DFT results

Formula, Symmetry, Case, Theory, Result, experimental value
AlCu, R-3m, -, LDA, D(E) averaged from about 0.2 eV below to about 0.2 eV above EF 0.325 states/eV per atom; average Fermi velocity 9.178 10⁵ m/s, -
Ti2MoRu, P4/mmm, -, PBEsol+SOC, D(E) averaged from about 0.2 eV below to about 0.2 eV above EF 0.783 states/eV per atom; average Fermi velocity 4.850 10⁵ m/s, -
Lu3PbC, Pm-3m, -, rev-vdW-DF2, D(E) averaged from about 0.2 eV below to about 0.2 eV above EF 0.431 states/eV per atom, -
SrAg2Si2, I4/mmm, -, LAK, D(E) averaged from about 0.2 eV below to about 0.2 eV above EF 0.292 states/eV per atom, -
Ga3Ni2, P-3m1, -, r2SCAN, D(E) averaged from about 0.2 eV below to about 0.2 eV above EF 0.259 states/eV per atom, -
WPtGe2, Fm-3m, -, r2SCAN, D(E) averaged from about 0.2 eV below to about 0.2 eV above EF 0.239 states/eV per atom; average Fermi velocity 7.150 10⁵ m/s; modulus of rigidity (Hill average) 69.60 GPa; Hill Young's modulus EH 187.0 GPa; single-crystal elastic constant C11 350.9 GPa; single-crystal elastic constant C12 123.2 GPa, -
delta′-niobium mononitride, P63/mmc, -2% equibiaxial strain in (0001), r2SCAN, "D(E) averaged from about 0.2 eV below to about 0.2 eV above EF 0.162 states/eV per atom; average Fermi velocity 4.354 10⁵ m/s; directionally averaged bare plasma frequency 2.918 eV; ħω_p,ab 2.749 eV; unscreened plasma frequency along c 3.228 eV; (ρλ)_avg over directions 27.74 10⁻¹⁶ Ω m²", "NbN (Fm-3m): plasma energy = 7.17 eV (film, 295 K, Drude-Lorentz fit to published optical spectra), plasma energy = 10.6 eV (film, ellipsometry)"
CrB-type vanadium monoboride, -, -, BLYP, D(E) averaged from about 0.2 eV below to about 0.2 eV above EF 0.327 states/eV per atom; average Fermi velocity 3.656 10⁵ m/s, -
HfC2, P6/mmm, -, PBE, D(E) averaged from about 0.2 eV below to about 0.2 eV above EF 0.278 states/eV per atom; average Fermi velocity 8.817 10⁵ m/s, -
NbRh3, Pm-3m, -, BLYP, D(E) averaged from about 0.2 eV below to about 0.2 eV above EF 0.582 states/eV per atom; average Fermi velocity 5.279 10⁵ m/s, -
NiZn3, P4/mmm, on the lattice of NiCu3, PBEsol, "D(E) averaged from about 0.2 eV below to about 0.2 eV above EF 0.382 states/eV per atom; directionally averaged bare plasma frequency 7.885 eV; ħω_p,ab 7.519 eV; unscreened plasma frequency along c 8.571 eV; (ρλ)_avg over directions 7.151 10⁻¹⁶ Ω m²; basal-plane ρλ 7.807 10⁻¹⁶ Ω m²", -
W3Ta, P42/mmc, -, RPBE, D(E) averaged from about 0.2 eV below to about 0.2 eV above EF 0.642 states/eV per atom, -